Simulation summary

## NiAgCu₂In₂(112̄0) (P3m1, trigonal), 6.6 Å film
HISS results
remark: doubtful: the cell's symmetry or starting geometry may have kept it from a lower structure
electron work function: 4.35 eV

## UB2O6, neutral O vacancy (next to 1 U) in a sheet, 27-atom cell
HISS results
remark: doubtful
ionization potential: 7.07 eV

## B2 NiAl (Pm-3m)
LAK results
density of states N(E) averaged over approximately EF ± 0.4 eV: 0.459 states/eV per atom

## Nb₅Se₄ (I4/m, tetragonal)
DFT-r2SCAN results
calculated energy band gap: 0.00 eV
expt.: band gap = 0 eV (a metal, no gap)

## Mg2AlNb6C3 (Cm)
DFT-r2SCAN results
atomic volume: 15.4 Å³/atom

## CoCu₃ (C2/m, monoclinic)
DFT-HSE06 results
calculated energy band gap: 0.00 eV

## PbB₂Se₄ (I422, tetragonal)
HISS+SOC results
calculated energy band gap: 1.82 eV

## YNi4P2 (P42/mnm), (001) surface, 7.1 Å film
DFT-r2SCAN results
density of states N(E) averaged over approximately EF ± 0.2 eV: 0.895 states/eV per atom

## Sn₃GeO₅ (P2₁, monoclinic), neutral missing O atom (site 4 of 5), 36-atom cell, from the pure elements
SevenNet-l3i5 (machine-learned potential) results
defect formation energy: 3.12 eV

## V₂MoFe (Fm3̄m, cubic)
mTASK results
remark: doubtful
Fermi-surface average of vF: 2.613 10⁵ m/s

## CoAl₃ (Cmcm, orthorhombic), neutral missing Al atom (12-fold site), 24-atom cell
DFT-HSE06 results
remark: doubtful: the cells may be in different spin or electronic states, so their differences needn't come from the stated change
density of states N(E) averaged over approximately EF ± 0.4 eV: 0.201 states/eV per atom

## Te₅S (P1, triclinic)
r²SCAN+D3(BJ)-ATM+SOC results
remark: doubtful
electron effective mass m*: 0.14 mₑ

## ordered PbS₀.₄Se₀.₂Te₀.₄(010) (C2/m, monoclinic), 6.5 Å film
DFT-PBEsol results
surface formation energy: 0.54 J m-2

## LaBi₃In₄O₁₂ (Pm, monoclinic)
DFT-PBEsol results
electron effective mass m*: 0.97 mₑ

## famatinite Cu3SbS4 (I-42m), Ti substituting for Sb, 1 in 4
DFT (LDA) results
remark: doubtful: it includes the strain energy of another functional's geometry
substitution energy E_sub: -3.04 eV

## Mn₅ZnGa₄(101) (P4/mmm, tetragonal), 7.9 Å film
DFT-r2SCAN results
magnetic moment per atom: 1.83 μB/atom

## Sc₄GaGeC₂(112̄0) (P6̄m2, hexagonal), 8.2 Å film
HISS results
electron work function: 2.97 eV

## ScPd₇As₂ (I4/mmm, tetragonal)
PET-OMat-S (machine-learned potential) results
remark: without LO-TO splitting
highest-frequency Γ mode without LO–TO splitting: 225 cm-1

## Rb₂PdH₄(100) (I4/mmm, tetragonal), 9.0 Å film
PBEsol+DMFT results
largest lasting magnetic moment of any d shell in the paramagnetic regime: 0.000 μ_B
highest instantaneous on-site magnetic moment of the d electrons: 0.661 μ_B

## RbAlSbH(112̄0) (R3m, rhombohedral), 8.7 Å film
DFT (LDA) results
calculated lowest direct bandgap: 1.199 eV

## CdInAlSe₄ (I4̄, tetragonal), S at the Se position, 1 in 20
PET-OMat-S (machine-learned potential) results
substitution energy E_sub: -0.15 eV

## Ga₂Si₂O₇(110) (C2/m, monoclinic), 4.8 Å film
r²SCAN+D4 results
ionization potential: 8.15 eV

## Sc4In2AlN7 (C2/m), Pb substituting for Sc (site 2 of 2), 1 in 8
rev-vdW-DF2 results
remark: doubtful: it includes the strain energy of another functional's geometry
substitution energy E_sub: 7.57 eV

## TiPd₂ (I4/mmm, tetragonal), Cu at the Ti position, 1 in 9
DFT-HSE06 results
density of states N(E) averaged over approximately EF ± 0.4 eV: 0.441 states/eV per atom